Simulation summary

formula, symmetry, system, functional, remark, result, measured
tetragonal TiTa4Cr5, P4/mmm, -, HSE06, -, density of electronic states g(E) within roughly 0.2 eV on either side of the Fermi level 0.953 states/eV per atom, -
orthorhombic Co2Pt2NiAl5, Amm2, -, r2SCAN, -, magnetic moment per atom 0.18 μB/atom, -
trigonal Na2MnF6, P-31m, alternating spin-up and spin-down (10-10) planes, PBEsol, -, magnetic moment per atom 0.00 μB/atom, -
tetragonal PtPd3Ni4, I4/mmm, -3% equibiaxial strain in (001), PBEsol, -, ε_zz (z normal to the (001) plane) 3.981 %, -
orthorhombic silicon(IV) selenide (SiSe2), Ibam, uniaxial [100] strain of -0.75%, r2SCAN+D3(BJ), doubtful: it relaxed to a cell whose proportions differ from the given one's by over 8%, volume per atom 27.9 Å³/atom, unstrained SiSe2 (Ibam): volume = 28.28 Å³/atom (diffraction)
orthorhombic Cd2SSe, Cccm, -, LDA, doubtful: it includes the strain energy of another functional's geometry, energy per atom referenced to the I41/amd atomic arrangement -0.505 meV/atom, -
CaAlSbS, R3m, -, HSE06, -, theoretical VBM–CBM gap 2.06 eV, -
MnFeCo6, Cmmm, -, MEAM (force field), -, volume per atom 11.3 Å³/atom, -
tetragonal V7Ni, I4/mmm, -, PBEsol, -, density of electronic states g(E) within roughly 0.2 eV on either side of the Fermi level 0.959 states/eV per atom; G_VRH 68.03 GPa; VRH-averaged elastic modulus E 183.8 GPa; elastic tensor component C11 293.1 GPa; elastic tensor component C12 173.3 GPa; elastic tensor component C13 150.5 GPa, -
CdSn2HgSe4, P2/m, -, PET-OMat-S (machine-learned potential), without LO-TO splitting, top zone-centre optical mode 134 cm^-1, -
corundum-type Mg4Ta2O9, P-3c1, +0.75% equibiaxial strain in (0001), MACE-MPA-0 (machine-learned potential), -, strain energy 1.260 meV/atom; average in-plane stress (tensile positive) 2.383 GPa, -
MgPbSnTe3, P3m1, -, BEEF-vdW, doubtful: the gap is so narrow that the bands may be inverted, directional harmonic mean hole mass ⟨1/m_h*⟩⁻¹ 0.183 m0, -
NaGeBiTe3, P3m1, "+2% uniaxial strain along [0001], other dimensions held", SCAN, -, electron effective mass 0.18 m0, -
orthorhombic TlNa4Cl5, Immm, -, HSE06, -, formation energy -1.74 eV atom⁻¹, -
Sr2AlNbO6, C2/m, -, SOGGA, -, volume per atom 11.7 Å³/atom, -
tetragonal CoNi2Cd, P4/mmm, -, LDA, -, magnetic moment per atom 0.64 μB/atom, -
tetragonal CsHBr2, I4/mcm, -, PET-OMAD-S+D3(BJ) (machine-learned potential), -, volume per atom 31.2 Å³/atom, -
triclinic C20H14F4O4, P-1, pressurized to 0.5 GPa, CHGNet 0.3.0+D3(BJ) (machine-learned potential), -, frequency of the lowest Γ-point optical mode (negative values denote imaginary frequencies) -71.28 cm^-1, -
tetragonal Mn2CuGe, P4/mmm, "spiral order, spins rotating in 90° steps", PBEsol, -, largest local spin magnetic moment μ_spin 2.512 μ_B; ΔE vs. the calculation with initially parallel spins 62.68 meV per Mn atom, -
triclinic As5P3, P1, "ordered, space group P1, 42% unlike pairs", LDA, doubtful: it includes the strain energy of another functional's geometry, total energy minus that of the P1 configuration in which 75% of pairs are unlike -8.531 meV/atom, -
Ru4Si3Ge, R3, -1.2% uniaxial strain along [1-100], PBEsol, -, volume per atom 13.1 Å³/atom, -
CuCr2Te4, Fd-3m, spins up-up-down-down, HSE12s, -, theoretical VBM–CBM gap 0.00 eV, -
monoclinic TeSe2, P2_1, -, LDA, -, theoretical E_g^dir 0.995 eV, -
α-carbon monoxide, -, -, optPBE-vdW, -, formation energy -0.54 eV atom⁻¹, -
tetragonal Fe6CoPt2Ni3, P4mm, -, vdW-DF2, doubtful: it includes the strain energy of another functional's geometry, formation energy 0.05 eV atom⁻¹, -
orthorhombic Cs2Rh2NiS4, Cmme, -, PBEsol, -, theoretical VBM–CBM gap 0.23 eV, -
trigonal Tm2O2Te, P-3m1, -, SCAN+rVV10, -, theoretical VBM–CBM gap 0.00 eV, -
triclinic C4H12F4O2Se2Sn2, P-1, pressurized to 2 GPa, rVV10, -, theoretical E_g^dir 3.695 eV, -
monoclinic Ge2SnTe4, C2/m, -2.4% equibiaxial strain in (001), LAK, -, density of electronic states g(E) within roughly 0.2 eV on either side of the Fermi level 0.350 states/eV per atom, -
triclinic C18H10Cl2O2S2, P-1, pressurized to 4 GPa, r2SCAN+D3(BJ), -, theoretical E_g^dir 1.277 eV, "C18H10Cl2O2S2 (P-1) at ambient pressure: optical gap = 2.08 eV (295 K, optical spectroscopy)"
hexagonal SnHBr3, P6_3, -, MVS, -, electron effective mass 1.19 m0, -
orthorhombic CdGeMg2O4, Pmm2, -, HSE06, -, absorption edge at α = 10 μm⁻¹ 2.243 eV; reflectance at 589 nm 21.95 %; RI at 589 nm 2.689; extinction coefficient κ (λ = 589 nm) 0.416; RI at 193 nm 2.096; extinction coefficient κ (λ = 193 nm) 0.612, -